compound; space group; case; theory; remark; result; experiment
SbFeO2F2; No. 15; at 8 GPa; DFT (r2SCAN); -; V/N 11.9 Å³ per atom; SbFeO2F2 (C2/c) at ambient pressure: volume 13.15 Å³/atom (293 K, diffraction)
InB3O6; No. 5; -; MACE-MPA-0 (machine-learned potential); -; V/N 12.5 Å³ per atom; -
InGa2P3; No. 44; -; PET-OMAD-S (machine-learned potential); -; E_f -0.32 eV/atom; -
manganese diiodide (MnI2); No. 12; -; rVV10; -; ⟨dNN⟩ (I site, 3-fold coordination) 2.917 angstrom; -
RuFe; No. 221; -; hybrid DFT (HSE06); -; magnetic moment 2.06 μ_B/atom; -
LuLaPCl; No. 160; -; DFT (PBEsol); -; E_f -1.64 eV/atom; -
PtNi3Ge2Si2; No. 6; +3% biaxial strain in the (001) plane; RPBE; -; electronic density of states near the Fermi level (within about 0.2 eV) 0.278 states/eV per atom; -
Co3NiSi8; No. 139; +2% biaxial strain in the (001) plane; SCAN; -; "electronic density of states near the Fermi level (within about 0.4 eV) 0.244 states/eV per atom; E_strained − E_unstrained 7.404 meV atom⁻¹; mean in-plane normal stress in the tension-positive convention 4.425 GPa"; -
Cr2MnAs3; No. 164; -; SevenNet-0 (machine-learned potential); without LO-TO splitting; highest phonon wavenumber at q = 0 (without LO–TO splitting) 234 cm⁻¹; -
Sn3GeSi8; No. 8; -1% uniaxial strain along [010]; DFT (PBEsol); -; V/N 23.3 Å³ per atom; -
HfZrGe2O8; No. 25; -; PBE+D3(BJ); -; V/N 10.7 Å³ per atom; -
zinc tin trioxide (ZnSnO3); No. 160; +1.2% biaxial strain in the (0001) plane; DFT-LDA; without LO-TO splitting; highest phonon wavenumber at q = 0 (without LO–TO splitting) 583 cm⁻¹; -
WN; P63mc; -; revPBE; -; electronic density of states near the Fermi level (within about 0.4 eV) 0.388 states/eV per atom; -
Fe2InP; No. 4; -; DFT (PBEsol); -; E_f -0.09 eV/atom; -
MgIn2HfO6; No. 164; +2.25% uniaxial strain along [11-20], other dimensions held; DFT (PBEsol); -; static relative permittivity 21.3; -
Be3ZnO3Te; Pm; -; DFT (PBEsol); -; "density ρ 3.994 g cm⁻³; average nearest-neighbour interatomic distance 1.749 angstrom; cell length a 5.923 angstrom; b lattice parameter 2.838 angstrom; c-axis lattice parameter 6.632 angstrom; conventional unit cell angle β 91.60 deg"; -
InGa3Te4; No. 156; -; PBE+D3(BJ); -; V/N 31.1 Å³ per atom; -
CsRbClI; No. 99; -2.4% biaxial strain in the (001) plane; MACE-MPA-0 (machine-learned potential); -; V/N 49.2 Å³ per atom; -
Ag5In4Sn; No. 8; -1% biaxial strain in the (010) plane; r2SCAN+D3(BJ); -; electronic density of states near the Fermi level (within about 0.2 eV) 0.324 states/eV per atom; -
Ti2V2AlN3; No. 186; at 4 GPa; DFT (PBE); -; V/N 10.7 Å³ per atom; -
WMoO6; No. 12; -; DFT (PBE); doubtful: the gap is so narrow that the bands may be inverted; effective mass of electrons 0.23 mₑ; -
Ti3MoAl8; No. 38; +1.5% uniaxial strain along [100]; TPSS; -; electronic density of states near the Fermi level (within about 0.4 eV) 0.554 states/eV per atom; -
FeB; Pnma; -; DFT-LDA; -; magnetic moment 0.53 μ_B/atom; saturation moment per atom 0.55 μB (beta-FeB type, 4 K, magnetometry)
TiTaW6; No. 47; -; EAM (force field); -; V/N 16.2 Å³ per atom; -
RuCu3Al8; No. 5; -; MACE-MPA-0 (machine-learned potential); -; "arithmetic mean of the Voigt and Reuss shear moduli 41.78 GPa; modulus of elasticity (Hill average) 111.6 GPa; Poisson's ratio (Hill) 0.336; aggregate compressional wave velocity VP 6.038 km s⁻¹; shear sound speed (polycrystalline) 3.001 km s⁻¹; ΘD (elastic) 405.3 K"; -
YTi4Cu3O12; No. 204; -0.8% uniaxial strain along [111]; CHGNet 0.3.0 (machine-learned potential); -; "E_strained − E_unstrained 0.343 meV atom⁻¹; σ (uniaxial, tension positive) -1.392 GPa"; -
InBP2; No. 115; +1% biaxial strain in the (001) plane; GW (G₀W₀@PBE); -; calculated energy band gap 0.70 eV; -
KHgCl3; No. 221; at 2 GPa; RPBE; -; electronic density of states near the Fermi level (within about 0.2 eV) 0.024 states/eV per atom; -
MgCd2ZnTe4; No. 6; at 4.5 GPa; PET-OMAD-S (machine-learned potential); -; V/N 29.6 Å³ per atom; -
Sc5InN6; No. 164; -; DFT (PBEsol); -; E_f -1.68 eV/atom; -
TiVO4; No. 119; started as Imm2; SCAN; doubtful: it includes the strain energy of another functional's geometry; E_f -2.98 eV/atom; -
CaCdGe; No. 189; -; DFT (PBEsol); -; E_f -0.54 eV/atom; -